{"compound": "t-HfO2", "system": "Re at the Hf position, 1 in 16", "method": "HSE06 hybrid DFT", "unit-cell parameter a [angstrom]": 3.571, "unit-cell edge length c [angstrom]": 5.144, "average nearest-neighbor distance at the 4-coordinate dopant site [angstrom]": 1.996, "per-atom volume change ΔV/V0 [%]": -1.090}
{"compound": "PtCo2Hf5", "space_group": "Fmmm, orthorhombic", "method": "r2SCAN meta-GGA", "unit-cell parameter a [angstrom]": 9.035, "b lattice parameter [angstrom]": 9.676, "unit-cell edge length c [angstrom]": 13.15}
{"compound": "Sn4TaS7Se3", "space_group": "P3m1, trigonal", "method": "r2SCAN+D3(BJ)", "unit-cell parameter a [angstrom]": 3.648, "unit-cell edge length c [angstrom]": 30.15}
{"compound": "In3Al2As5", "space_group": "I-4m2", "system": "Si substituting for In (site 2 of 2), 1 in 9", "method": "r2SCAN meta-GGA", "unit-cell parameter a [angstrom]": 4.174, "unit-cell edge length c [angstrom]": 29.63, "average nearest-neighbor distance at the 4-coordinate dopant site [angstrom]": 2.412, "per-atom volume change ΔV/V0 [%]": -1.092}
{"compound": "AuSbS2", "space_group": "P-1, triclinic", "method": "DFT (PBEsol)", "unit-cell parameter a [angstrom]": 4.295, "b lattice parameter [angstrom]": 8.844, "unit-cell edge length c [angstrom]": 11.08}
{"compound": "TiNb3C2Ge2", "space_group": "P3m1, trigonal", "system": "vanadium at the Ti position, 1 in 4", "method": "r2SCAN meta-GGA", "unit-cell parameter a [angstrom]": 3.201, "unit-cell edge length c [angstrom]": 12.64, "average nearest-neighbor distance at the 3-coordinate dopant site [angstrom]": 2.087, "per-atom volume change ΔV/V0 [%]": -0.595}
{"compound": "Sr2Pd4SnGe3", "space_group": "P-4m2", "method": "r2SCAN meta-GGA", "unit-cell parameter a [angstrom]": 4.437, "unit-cell edge length c [angstrom]": 10.46, "density [g/cm^3]": 7.558, "mean nearest-neighbour (NN) spacing [angstrom]": 2.724, "average bond length from Pd to its 4 closest atoms [angstrom]": 2.582}
{"compound": "La2MoO6", "space_group": "I41/acd", "system": "Co substituting for Mo, 1 in 4", "method": "r2SCAN meta-GGA", "unit-cell parameter a [angstrom]": 5.808, "unit-cell edge length c [angstrom]": 31.83, "average nearest-neighbor distance at the 4-coordinate dopant site [angstrom]": 1.684, "per-atom volume change ΔV/V0 [%]": -0.615}
{"compound": "Cd7MgSe3Te5", "space_group": "Cm, monoclinic", "method": "r2SCAN meta-GGA", "unit-cell parameter a [angstrom]": 14.74, "b lattice parameter [angstrom]": 9.008, "unit-cell edge length c [angstrom]": 7.817}
{"compound": "Fe3Si", "space_group": "Fm-3m, cubic", "system": "vanadium at the Si position, 1 in 8", "method": "r2SCAN meta-GGA", "remark": "doubtful", "unit-cell parameter a [angstrom]": 5.640, "average nearest-neighbor distance at the 8-coordinate dopant site [angstrom]": 2.447, "per-atom volume change ΔV/V0 [%]": 1.000}
{"compound": "FeRb3O3", "space_group": "C2/m, monoclinic", "system": "Ni at the Fe position, 1 in 4", "method": "HSE06 hybrid DFT", "unit-cell parameter a [angstrom]": 7.425, "b lattice parameter [angstrom]": 11.57, "unit-cell edge length c [angstrom]": 6.816, "average nearest-neighbor distance at the 4-coordinate dopant site [angstrom]": 1.877, "per-atom volume change ΔV/V0 [%]": -0.536}
{"compound": "pyrite-type GeN2", "space_group": "Pa-3, cubic", "expt.": "a = 4.67 Å", "method": "r2SCAN meta-GGA", "unit-cell parameter a [angstrom]": 4.683}
{"compound": "ZnAu3Ba4", "space_group": "Pmm2, orthorhombic", "method": "r2SCAN meta-GGA", "unit-cell parameter a [angstrom]": 4.575, "b lattice parameter [angstrom]": 4.883, "unit-cell edge length c [angstrom]": 12.26}
{"compound": "Nb10Ga3Sn3", "space_group": "P1", "method": "r2SCAN meta-GGA", "unit-cell parameter a [angstrom]": 5.128, "b lattice parameter [angstrom]": 7.898, "unit-cell edge length c [angstrom]": 7.934}
{"compound": "MoW2S4Se2", "space_group": "P-6m2, hexagonal", "system": "Cr at the Mo position, 1 in 4", "method": "r2SCAN+D3(BJ)", "unit-cell parameter a [angstrom]": 3.199, "unit-cell edge length c [angstrom]": 19.48, "average nearest-neighbor distance at the 6-coordinate dopant site [angstrom]": 2.430, "per-atom volume change ΔV/V0 [%]": -0.718}
{"compound": "Ba2CdPoO6", "space_group": "Fm-3m", "system": "I substituting for Po, 1 in 4", "method": "r2SCAN meta-GGA", "unit-cell parameter a [angstrom]": 8.530, "average nearest-neighbor distance at the 6-coordinate dopant site [angstrom]": 1.896, "per-atom volume change ΔV/V0 [%]": -0.343}